Calculated properties

Calculations on A-type La2O3 with PBE+D3(BJ)-ATM yield a mean atomic volume of 16.3 Å3/atom. Measurements on La2O3 (Ia-3) find a volume of 18.62 Å³/atom (diffraction).

Calculations on 6R-CaSi2 (R-3m) with DFT (LDA) yield a mean atomic volume of 20.7 Å3/atom. As measured, CaSi2 (P-3m1) has a volume of 22.25 Å³/atom (diffraction).

With PET-OMat-S (machine-learned potential), we obtain for rhombohedral Sb a mean atomic volume of 32.0 Å3/atom. Experimentally, Sb (R-3m) has a volume of 30.14 Å³/atom (diffraction).

With rVV10, we obtain for Ge2VBiS5 (P3m1, no. 156) (at 1.5 GPa) a mean atomic volume of 21.1 Å3/atom.

With GFN1-xTB (tight binding), we obtain for SnSi3Ge4 (R3m, no. 160) (-3.6% biaxial strain in the (10-10) plane) a mean atomic volume of 23.2 Å3/atom.

Calculations on YBiAl2O6 (R32) with DFT (LDA) yield a mean atomic volume of 10.1 Å3/atom.

With DFT (PBE), we obtain for Rb2PdCl4 (P4/mmm, no. 123) (+0.8% biaxial strain in the (001) plane) a mean atomic volume of 34.5 Å3/atom.

With DFT (PBEsol), we obtain for TiPtIr2Si4 (Pm, no. 6) (+3% uniaxial strain along [001]) a mean atomic volume of 14.9 Å3/atom.

With DFT (r2SCAN), we obtain for ZrGeSi2O8 (P3m1, no. 156) a mean atomic volume of 20.7 Å3/atom.

With DFT (PBE), we obtain for CsCl-type TaRu a mean atomic volume of 16.0 Å3/atom. Measurements on TaRu (Pm-3m) find a volume of 16.19 Å³/atom (diffraction).

Calculations on TiVO4 (Cmmm) (-1.2% biaxial strain in the (100) plane) with DFT (PBEsol) yield a mean atomic volume of 9.8 Å3/atom.

Calculations on Zr3Se2S4 (P-1) with PET-OMAD-S+D3(BJ) (machine-learned potential) yield a mean atomic volume of 21.2 Å3/atom.

Calculations on NbSTe (P-3m1) (P3m1 order with 25% unlike pairs) with PBE+D3(BJ) yield a mean atomic volume of 21.9 Å3/atom.

Calculations on CdPtF6 (R-3, no. 148) with PET-OMat-S (machine-learned potential) yield a mean atomic volume of 14.9 Å3/atom. As measured, it has a volume of 13.82 Å³/atom (diffraction).

With MEAM (force field), we obtain for MnFe2 (Fmmm) (+0.8% biaxial strain in the (010) plane) a mean atomic volume of 12.0 Å3/atom.

With DFT (PBEsol), we obtain for Cu5FBr4 (I4/mmm) (at 6 GPa) a mean atomic volume of 16.6 Å3/atom.

With rev-vdW-DF2, we obtain for GeSb2Se4 (R-3m) a mean atomic volume of 25.2 Å3/atom.

With DFT (LDA), we obtain for Ga2NP (P3m1, no. 156) a mean atomic volume of 15.3 Å3/atom.

With PW91, we obtain for K2SnCl6 (Fm-3m) a mean atomic volume of 29.7 Å3/atom. Measurements on it find a volume of 27.64 Å³/atom (diffraction).

With MACE-MPA-0 (machine-learned potential), we obtain for PbZrSe3 (P4mm, no. 99) a mean atomic volume of 31.8 Å3/atom.

Calculations on cubic BaTiO3 (Pm-3m, no. 221) (-1.5% biaxial strain in the (001) plane) with DFT (PBE) yield a mean atomic volume of 12.9 Å3/atom. Experimentally, unstrained BaTiO3 (Pm-3m) has a volume of 13.61 Å³/atom (diffraction).

Calculations on NaH2OCl (Cmcm, no. 63) (at 1.5 GPa) with DFT (PBEsol) yield a mean atomic volume of 13.0 Å3/atom.

With DFT (r2SCAN), we obtain for cubic AlAs (-4.5% biaxial strain in the (001) plane) a mean atomic volume of 21.8 Å3/atom. When unstrained AlAs (F-43m) is measured, the volume is 22.67 Å³/atom (diffraction).

With DFT (PBE), we obtain for Zn4ZrGeSi2N8 (P1) a mean atomic volume of 11.7 Å3/atom.